Calculated properties

When orthorhombic PdSi is calculated with LDA, the density of states within about 0.2 eV of the Fermi level is 0.269 states/eV per atom.
We ran GGA-PBE on Al1 N6 Sc5 [C2/m] and found that its lattice constant a is 16.31 Å, its lattice constant b is 3.144 Å and its lattice constant c is 5.461 Å.
When a cobalt-for-ruthenium substitution in Al4 Ni1 Ru1 [R-3m] (1 out of 4) is calculated with GGA-PBE, the density of states within about 0.4 eV of the Fermi level is 0.494 states/eV per atom.
In experiments on Ga0.75Al0.25N (alloy, P63mc), the band gap is 3.95 eV (film, 106 nm, 300 K, spectroscopic ellipsometry). We ran HSE06@PBE on the (010) face of ordered Ga0.75Al0.25N [Cm] (7.9 Å slab) and found that its theoretical band gap is 3.34 eV.
When a phosphorus-for-nitrogen substitution (site 1 of 3) in C1 N5 Ti6 [P-1] (1 out of 10) is calculated with GGA-PBEsol, the substitution energy is 3.96 eV.
Measurements on MgGeO3 (R-3) find a density of 4.97 g/cm³ (ilmenite) and a = 4.933, c = 13.734 Å (ilmenite type, high-pressure phase). When MgGeO3 ilmenite is calculated with GGA-PBE, the density is 4.769 g/cm³, the mean distance to the nearest neighbour is 1.921 Å, the lattice constant a is 5.011 Å, the lattice constant c is 13.93 Å and the mean distance from Ge to its 3 nearest neighbours is 1.891 Å.
When a neutral vacant hafnium site in ordered Hf0.5Ti0.5NbSi2 [R3m] (32 atoms/cell) is calculated with GGA-PBEsol, the density of states within about 0.4 eV of the Fermi level is 0.598 states/eV per atom.
As measured, SnTe (cubic, Fm-3m) has an electron affinity of 4.5 eV (298 K). When the (110) face of rocksalt SnTe (9.0 Å slab) is calculated with GGA-PBE, the electron affinity is 3.95 eV.
When the (110) surface of InN [F-43m] (7.0 Å film) is calculated with GGA-PBEsol, the ionization energy is 5.36 eV.
We ran PET-OMat-S (machine-learned potential) on Li1 S1 [P63/mmc] and found that its energy of formation is -0.95 eV/atom.
When a neutral Se-on-Te antisite in Pt3TeSe5 [P3m1] (36-atom cell, from the pure elements) is calculated with PET-OMAD-S (machine-learned potential) (remark: doubtful: it includes the strain energy of another functional's geometry), the defect formation energy is -0.17 eV.
We ran RPBE on the (100) surface of HfSnS4 [P21] (18.6 Å film) (remark: doubtful: it includes the strain energy of another functional's geometry) and found that its surface energy is 0.22 J/m2.
When the (100) face of Ag2 Cu1 Sn1 [Pmn21] (4.6 Å slab) is calculated with GGA-PBEsol (remark: doubtful), the density of states within about 0.2 eV of the Fermi level is 0.503 states/eV per atom.
We ran PET-MAD-S 1.6 (machine-learned potential) on Ge5 Mo1 Si1 W2 [C2] and found that its energy of formation is 0.04 eV/atom.
We ran GGA-PBEsol on TiMoP2 [Imm2] and found that its lowest optical phonon at the zone centre (negative if imaginary) is 204.4 cm⁻¹.
When Ga substituting for Ge in MgGeN2 [P3m1] (under +1.6% of biaxial strain in the (0001) plane (on the ordered crystal's own axes), 11.1% Ga) is calculated with GGA-PBEsol, the lattice constant a is 3.260 Å, the lattice constant c is 5.340 Å, the mean distance from the doped site to its nearest neighbour is 1.853 Å and the change in volume per atom is 0.246 %.
We ran PET-MAD-S 1.6 (machine-learned potential) on the (11-20) surface of AlCu2InO4 [P-3m1] (6.2 Å film) and found that its surface energy is 0.89 J/m2.
We ran GGA-PBE on the (11-20) face of Ag1 Al1 [R-3m] (10.2 Å slab) and found that its work function is 4.26 eV.
We ran GGA-PBE on a neutral vacant nitrogen site (next to 6 Nb) in ordered Ta0.25Nb0.75N [P-6m2] (32-atom supercell, elemental reference states) (remark: doubtful: it includes the strain energy of another functional's geometry) and found that its defect formation energy is 2.83 eV.
We ran rSCAN on SrCu2Sb2 [P4/nmm] and found that its density of states within about 0.4 eV of the Fermi level is 0.255 states/eV per atom.
When Ru2CoCuAl8 [P4/mmm] is calculated with GGA-PBE (remark: doubtful: the cell and its end members may not have kept one structure), the energy of mixing from RuCuAl4 and RuCoAl4 in the I422 structure is -6.615 meV/atom.
We ran r²SCAN on a two-dimensional structure of monoclinic MoTe2 (1 monolayer) (remark: doubtful: it includes the strain energy of another functional's geometry) and found that its energy of formation is -0.27 eV/atom.
We ran GGA-PBEsol on a neutral vacant arsenic site in As1 Sb3 Se3 [R3m] (28-atom supercell, elemental reference states) and found that its defect formation energy is 1.29 eV.
We ran GGA-PBE on the (010) face of Ge2 Si4 W3 [Fmm2] (6.9 Å slab) (remark: doubtful: it includes the strain energy of another functional's geometry) and found that its surface energy is 1.84 J/m2.
When a (11-20) film of TiCu (about 8 Å thick) is calculated with GGA-PBE, the theoretical band gap is 0.00 eV.
When the (001) face of ordered Zr0.5Ti0.5O2 [P21212] (11.4 Å slab) is calculated with GGA-PBE, the surface energy is 2.15 J/m2.
When the (100) face of Al1 Ga2 Sb3 [Imm2] (6.5 Å slab) is calculated with optB88-vdW, the electron affinity is 4.56 eV.
We ran GGA-PBEsol on a film with its surfaces parallel to the (11-20) planes of Al1 As3 Ga2 (thickness ≈ 8 Å, indexed as {110} in the underlying cubic cell, N substituted for the outermost As) and found that its work function is 4.70 eV.
When a magnesium-for-antimony substitution in Ge1 Sb2 Te4 [R-3m] (1 out of 8) is calculated with r²SCAN (remark: doubtful: it includes the strain energy of another functional's geometry), the substitution energy is -1.40 eV.
We ran PET-OMat-S (machine-learned potential) on the (110) face of C3 Nb1 Ta2 [I4/mmm] (4.5 Å slab) and found that its surface energy is 1.41 J/m2.
We ran GGA-PBE on the (010) face of alpha′-Ga2S3 [Cc] (9.6 Å slab) (remark: doubtful: it includes the strain energy of another functional's geometry) and found that its surface energy is 0.46 J/m2.
When a two-dimensional structure of ordered GaSe0.5S0.5 [P3m1] (2 ML) is calculated with PBEsol+D3(BJ) (remark: doubtful), the electron affinity is 3.62 eV.